Computed values

| compound | symmetry | case | method | remark | result | expt. |
|---|---|---|---|---|---|---|
| CdMgGa4O8 | F-43m | -1% biaxial strain in the (001) plane | DFT-PBEsol | - | theoretical density 5.897 g/cm^3; mean distance to the closest neighbouring atom 2.001 Å; d_min(O–first shell) 1.983 Å; largest O–ligand distance in the first coordination shell 2.099 Å; strain component in the direction normal to (001) 1.338 % | - |
| Fe4TeSO12 | Cmmm | - | DFT-r2SCAN | - | calculated bandgap energy 0.00 eV | - |
| PbSi | F-43m | - | DFT-PBE | - | Hill-averaged shear modulus GH 25.17 GPa; modulus of elasticity (Hill average) 62.58 GPa; C11 63.56 GPa; C12 29.16 GPa; C44 32.48 GPa | - |
| ZnPb6Se7 | R-3m | - | DFT-PBEsol | - | average volume per atom 26.8 A^3/atom | - |
| Sr2ZrRuO6 | I4/m | - | WC | - | net magnetization 0.20 μ_B/atom | - |
| WMoO6 | P4/mmm | at 7.5 GPa | DFT-r2SCAN | - | average volume per atom 13.3 A^3/atom | - |
| Heusler MnFe2Al | Fm-3m | - | DFT-PBEsol | not the ground state; doubtful | DOS near EF (about ±0.2 eV) 0.447 states/eV per atom; spin polarisation in the vicinity of the Fermi level 82.09 % | - |
| Al2Ga3In3N8 | Cm | (100) in-plane biaxial strain of +3% | DFT-PBE | - | largest N–ligand distance in the first coordination shell 2.212 Å; strain component in the direction normal to (100) -1.667 % | - |
| Mg2TiSnO6 | R3 | - | rigid-ion Morse (force field) | - | lowest optical phonon frequency at Γ (imaginary shown as negative) 190.3 cm⁻¹ | - |
| Ga2Ta3 | P4/mbm | - | DFT-PBE | - | average volume per atom 16.9 A^3/atom | - |
| Al9Ir2 | P2_1/c | -1.2% uniaxial strain parallel to [001] | DFT-PBE | - | cell length a 6.408 Å; cell parameter along the b axis 6.488 Å; cell length c 8.659 Å; theoretical density 5.809 g/cm^3; mean distance to the closest neighbouring atom 2.534 Å; d_min(Ir–first shell) 2.464 Å | Al9Ir2 (P21/c): a = 6.378 Å (X-ray diffraction, on the paper's own axes) |
| Ga2Ti4CN | P-3m1 | - | DFT-PBEsol | - | theoretical density 5.692 g/cm^3; mean distance to the closest neighbouring atom 2.252 Å; cell length a 3.019 Å; cell length c 13.19 Å; avg. NN distance at the Ga site (12 neighbors) 2.900 Å | - |
| MgBi2 | Cmcm | - | PET-OMat-S (machine-learned potential) | - | formation enthalpy -0.03 eV atom⁻¹ | - |
| Bi2Fe2Rb | I4/mmm | FM state | DFT-r2SCAN | - | net magnetization 1.03 μ_B/atom | - |
| MoTa3O6 | R3 | under uniaxial strain of +1% in the [0001] direction, other dimensions fixed | DFT-PBEsol | - | DOS near EF (about ±0.2 eV) 0.539 states/eV per atom; strain energy per atom 1.509 meV atom⁻¹; applied uniaxial stress (σ > 0 for tension) 4.862 GPa | - |
| alpha-GeTe | R3m | +0.75% biaxial strain in the (0001) plane | HSE06@PBE | - | calculated bandgap energy 0.89 eV | unstrained GeTe (R3m): optical gap 0.5 eV |
| HfZrSr2O6 | Pmm2 | - | DFT-PBE | - | effective mass of electrons 0.58 mₑ | - |
| Al3Ga5Sb3As5 | P3m1 | - | DFT (LDA) | - | calculated bandgap energy 0.00 eV | - |
| NiAu2Fe | P4/mmm | - | DFT-PBEsol | not the ground state | average volume per atom 14.1 A^3/atom | - |
| Pd2Si | I4/mmm | - | RPBE | - | DOS near EF (about ±0.2 eV) 0.441 states/eV per atom; average Fermi velocity 7.030 10⁵ m/s | - |
| OsFeSr2O6 | Fm-3m | (111) in-plane biaxial strain of +3%, no out-of-plane cell relaxation | DFT-PBE | - | highest spin magnetic moment among all atomic sites 3.687 μ_B; strain energy per atom 20.19 meV atom⁻¹ | - |
| rocksalt tin selenide | - | -0.75% uniaxial strain parallel to [001] | DFT (LDA) | - | strain energy per atom 0.735 meV atom⁻¹; applied uniaxial stress (σ > 0 for tension) -1.213 GPa | - |
| CuAl3 | Pm-3m | - | DFT-r2SCAN | - | formation enthalpy -0.03 eV atom⁻¹ | - |
| paraelectric LiNbO3 | R-3c | - | DFT-PBE | - | ΔE relative to R3c 29.56 meV atom⁻¹ | - |
| In3As2Sb | Imm2 | - | DFT-PBE | - | average volume per atom 31.8 A^3/atom | - |
| RbScCoF6 | Imma | - | PBE+U | - | net magnetization 0.00 μ_B/atom | - |
| GaFeLa2O6 | R-3 | in the unit cell of La2FeAlO6 | DFT-r2SCAN | - | highest spin magnetic moment among all atomic sites 4.094 μ_B | - |
| Ba2FeNbO6 | P4/mmm | -0.8% biaxial strain in the (110) plane | DFT-PBE | - | DOS near EF (about ±0.2 eV) 0.214 states/eV per atom; spin polarisation in the vicinity of the Fermi level -51.74 %; highest spin magnetic moment among all atomic sites 3.813 μ_B; strain energy per atom 1.401 meV atom⁻¹; average in-plane normal stress (+ tensile, − compressive) -2.058 GPa | - |
| AlGaNSb | P3m1 | - | vdW-DF | - | DOS near EF (about ±0.2 eV) 0.241 states/eV per atom | - |
| BiSbTe3 | - | 2D slab, +1% equibiaxial in-plane strain | DFT (LDA) | - | calculated smallest direct gap 0.958 eV | - |
| Li3SbAs2Cl2 | Fmm2 | external pressure of 3 GPa | SCAN | doubtful | DOS near EF (about ±0.2 eV) 0.130 states/eV per atom | - |
| ThLi2N2 | P-3 | external pressure of 6 GPa | DFT-r2SCAN | - | hole effective mass mh* harmonically averaged over directions 0.890 mₑ | - |